Simulation summary

At the r2SCAN+rVV10 level, MnFe3Al4 [P4/mmm] shows a volume per atom of 12 Å³/atom.
At the DFT (r2SCAN) level, orthorhombic CdZr2N [Cmcm, No. 63] (on the lattice of Zr2ZnN) shows an average distance from each atom to its closest neighbor of 2.335 angstrom and an average distance from the Cd site to its 2 nearest neighbors of 2.666 angstrom.
According to DFT (PBEsol), tetragonal diindium tritelluride [I41md, No. 109] has a formation energy of -0.2 eV per atom. In experiments on In2Te3 (cubic, F-43m), the formation enthalpy is -191 kJ/mol, or -0.396 eV/atom.
At the DFT (r2SCAN) level, Cd2CrAl3O8 [R-3m] shows a volume per atom of 11 Å³/atom.
According to DFT (r2SCAN), rhombohedral VTi2ScO6 [R3, No. 146] has a mean density of states in a window of roughly ±0.2 eV centred on EF of 0.405 states/eV per atom, a spin polarisation near the Fermi level of 88.39 % and a maximum site-projected spin moment of 2.336 μ_B.
According to HSEsol, Sr2GaSiAs [P21/m] has a theoretical band gap Eg of 0.3 eV.
At the DFT-LDA level, trigonal cesium metaarsenite [P3121, No. 152] (remark: doubtful: the cell is unstable against strain in DFT) shows a bulk modulus B of 29 GPa.
According to EAM (force field), monoclinic AuAgNi8 [P2/m, No. 10] has a bulk modulus B of 129 GPa.
According to RPA@r2SCAN, BaRhIrSi2 [I-4m2] has a formation energy of -0.8 eV per atom.
At the BLYP+D3 level, orthorhombic CaSr2NSb [Imma, No. 74] shows a formation energy of -1.4 eV per atom.
According to DFT (r2SCAN), tetragonal Cu3AsTe4 [I-42m, No. 121] (+3% shear strain between [110] and [001]) has a mean density of states in a window of roughly ±0.2 eV centred on EF of 0.330 states/eV per atom, a strain-induced change in total energy of 2.211 meV per atom and a shearing stress of 0.879 GPa.
According to DFT (r2SCAN), Nb2Ir2In [P4/mbm] has a volume per atom of 17 Å³/atom.
According to MACE-MPA-0 (machine-learned potential), tetragonal triiron boride [I-42m, No. 121] has a bulk modulus B of 198 GPa.
According to DFT (r2SCAN), tetragonal SnPd5Mg [P4/mmm, No. 123] has a mean density of states in a window of roughly ±0.2 eV centred on EF of 0.554 states/eV per atom.
At the MACE-MPA-0 (machine-learned potential) level, trigonal cuprous selenide [P-3m1, No. 164] shows a volume per atom of 16 Å³/atom. Measurements on Cu2Se (F-43m) find a volume of 16.60 Å³/atom (diffraction).
According to hybrid DFT (HSE06), tetragonal In3CuSb2S2 [P-4m2, No. 115] has a theoretical band gap Eg of 0.2 eV.
At the DFT (r2SCAN) level, Ti2NbCu6 [P6/mmm] shows a mean density of states in a window of roughly ±0.2 eV centred on EF of 0.515 states/eV per atom.
At the DFT (PBEsol) level, monoclinic Sn3HfS4Te4 [C2, No. 5] shows a formation energy of -0.5 eV per atom.
At the hybrid DFT (HSE06) level, monoclinic Mg2Ge2P3As [Pm, No. 6] (-3% uniaxial strain along [001]) shows a strain-induced change in total energy of 4.744 meV per atom and an applied uniaxial stress (σ > 0 for tension) of -2.211 GPa.
At the r2SCAN+D3(BJ)-ATM level, orthorhombic strontium stannate [Pnma, No. 62] (remark: doubtful) shows a hole eff. mass (directional harmonic avg.) of 1.871 m₀.
According to DFT (r2SCAN), cubic potassium hexafluorostannate(IV) [Fm-3m, No. 225] has a density of 3.485 g/cc, an average distance from each atom to its closest neighbor of 2.197 angstrom, an a-axis lattice constant of 8.399 angstrom and an average F-site bond length (first coordination sphere) of 1.975 angstrom.
According to vdW-DF3-opt2, tetragonal GaIn2As3 [P-4m2, No. 115] has a formation energy of -0.2 eV per atom.
At the DFT (r2SCAN) level, trigonal Bi2Sn3Se6 [P-31m, No. 162] shows a density of 6.335 g/cc, an average distance from each atom to its closest neighbor of 2.983 angstrom, an a-axis lattice constant of 7.160 angstrom and a lattice constant c of 7.368 angstrom. In experiments on Bi2Sn3Se6 (orthorhombic), the density is 6.883 g/cm³ (calculated from X-ray cell).
According to MACE-MPA-0 (machine-learned potential), cubic Ir3CuRh4Mn4Si4 [P-43m, No. 215] has a volume per atom of 13 Å³/atom.